DFT results

HSE06 gives strontium magnesium molybdate (I4/m, No. 87) a volume of 12.2 Å³ per atom. In experiments on Sr2MgMoO6 (P-1), the volume is 12.27 Å³/atom (diffraction). r²SCAN predicts that YMg2B6 (Pmma) has a volume of 10.4 Å³ per atom. r²SCAN+U gives NiCuO2 (C2/m, No. 12) a volume of 9.5 Å³ per atom. r²SCAN+rVV10 gives Zn5Rh3 (Cmmm, No. 65) a volume of 13.2 Å³ per atom. r²SCAN predicts that LiY2B6 (Pmma) has a volume of 10.9 Å³ per atom. r²SCAN predicts that SnNi2Gd6 (Immm, No. 71) has a volume of 26.3 Å³ per atom. r²SCAN gives Sb4Si3S12 (R3, No. 146) a volume of 36.7 Å³ per atom. r²SCAN predicts that AlLi2KF6 (P63/m, No. 176) has a volume of 13.0 Å³ per atom. r²SCAN gives Al2GdC (R-3m, No. 166) a volume of 18.8 Å³ per atom. r²SCAN gives Ta2O4TeI (Cm, No. 8) a volume of 20.6 Å³ per atom. PBE gives VPbOF5 (Ima2, No. 46) a volume of 27.2 Å³ per atom. r²SCAN gives CoFeZr (Imma, No. 74) a volume of 14.4 Å³ per atom. r²SCAN gives Mn2VB3 (Cmcm, No. 63) a volume of 8.6 Å³ per atom. PBE gives Zn2Ni5Ce2 (R-3m, No. 166) a volume of 15.3 Å³ per atom. Experiment gives it a volume of 14.42 Å³/atom (293 K, diffraction). r²SCAN gives Sc9Ru4Rh3 (Pm-3m) a volume of 17.1 Å³ per atom. r²SCAN gives Ga3Ir2Sr (P6/mmm, No. 191) a volume of 18.3 Å³ per atom. r²SCAN+rVV10 gives KZnSeF (P4/nmm) a volume of 20.8 Å³ per atom. r²SCAN gives NiHf2P (P21/m, No. 11) a volume of 16.1 Å³ per atom. PBE predicts that 2H-molybdenum ditelluride (P63/mmc, No. 194) has a volume of 28.0 Å³ per atom. In the lab, it shows a volume of 24.96 Å³/atom (diffraction). r²SCAN gives Sm2Sr3Si3O12 (Ia-3d, No. 230) a volume of 13.7 Å³ per atom. r²SCAN+rVV10 gives KNa2BiF6 (R3) a volume of 15.4 Å³ per atom. r²SCAN+rVV10 predicts that Bi2LaK3 (I-42d, No. 122) has a volume of 44.4 Å³ per atom. PBE predicts that antiperovskite Ni3MgC has a volume of 11.1 Å³ per atom. PBE gives monoclinic silver(I,III) oxide a volume of 14.4 Å³ per atom. Measurements on AgO (P21/c) find a volume of 13.33 Å³/atom (diffraction). r²SCAN gives sodium lanthanum titanate (P4mm, No. 99) a volume of 11.7 Å³ per atom. r²SCAN+U predicts that Fe7O10 (Cm, No. 8) has a volume of 10.9 Å³ per atom. r²SCAN predicts that Nb7Al2O11 (P-3m1, No. 164) has a volume of 11.4 Å³ per atom. r²SCAN+U gives MoV2O6 (C2/m, No. 12) a volume of 10.4 Å³ per atom. r²SCAN predicts that Th2O2Se (P-3m1) has a volume of 19.8 Å³ per atom. r²SCAN predicts that vanadium(III) fluoride (Imma, No. 74) has a volume of 14.5 Å³ per atom. As measured, VF3 (R-3c) has a volume of 12.95 Å³/atom (diffraction). r²SCAN+rVV10 gives CoCsCl4 (P-1, No. 2) a volume of 25.3 Å³ per atom. r²SCAN gives Al2Ca4Li3H9 (I4mm, No. 107) a volume of 12.4 Å³ per atom.